Computed values

Sb2Te3 (R-3m), +1.5% uniaxial strain along [11-20]
functional: PET-OMAD-S+D3(BJ) (machine-learned potential)
remark: without LO-TO splitting
ω_max(Γ): 161 1/cm
measured: unstrained Sb2Te3 (rhombohedral layered tetradymite type, R-3m): highest zone-centre phonon = 165.3 cm⁻¹ (single crystal, 300 K, Raman spectroscopy)